{"compound": "ScInN2", "space_group": "#160", "system": "external pressure of 10 GPa", "method": "GGA-PBEsol", "CBM effective mass [m_e]": 0.22}
{"compound": "AlB2-type vanadium diboride", "method": "r²SCAN", "mean density of states in a window of roughly ±0.2 eV centred on E_F [states/eV per atom]": 0.372, "Fermi-surface average of v_F [10⁵ m/s]": 5.199, "Drude plasma energy ħω_p averaged over directions [eV]": 6.224, "unscreened plasma energy in the basal plane [eV]": 5.869, "free-carrier plasma energy in the c direction [eV]": 6.879, "direction-averaged ρλ [10⁻¹⁶ Ω m²]": 7.204}
{"compound": "A15 Ti3Pt", "method": "GGA-PBEsol", "volume [Å³/atom]": 15.5, "measured": "volume 15.91 Å³/atom (diffraction)"}
{"compound": "CdPbSe2", "space_group": "P-4m2", "method": "GGA-PBEsol", "volume [Å³/atom]": 33.0}
{"compound": "CaZn5", "space_group": "P6/mmm", "method": "PET-OMAD-S (machine-learned potential)", "remark": "without LO-TO splitting", "maximum zone-center phonon frequency (no LO-TO splitting) [1/cm]": 233}
{"compound": "TiCoIr2", "space_group": "#99", "method": "GGA-PBEsol", "remark": "without LO-TO splitting", "maximum zone-center phonon frequency (no LO-TO splitting) [1/cm]": 277}
{"compound": "ZrHfNb2N4", "space_group": "#187", "method": "PET-OMAD-S (machine-learned potential)", "formation energy per atom [eV/atom]": -1.63}
{"compound": "D022 TaAl3", "space_group": "I4/mmm", "system": "-3.6% biaxial strain in the (110) plane, other dimensions held", "method": "GGA-PBEsol", "mean density of states in a window of roughly ±0.2 eV centred on E_F [states/eV per atom]": 0.132, "direction-averaged ρλ [10⁻¹⁶ Ω m²]": 54.83, "strain energy [meV per atom]": 50.98, "direction-averaged in-plane stress σ_ip (positive for tension) [GPa]": -15.90}